Calculated properties

[PBEsol] Ga3P2As (P3m1): formation energy per atom = -0.37 eV atom⁻¹
[PET-OMAD-S (machine-learned potential)] rhombohedral KNbO3 (R3m), +0.8% biaxial strain in the (0001) plane (remark: without LO-TO splitting): ω_max(Γ) = 549 cm^-1 [lab value: unstrained KNbO3 (R3m): highest zone-centre phonon = 600 cm⁻¹ (A1(TO) frequency)]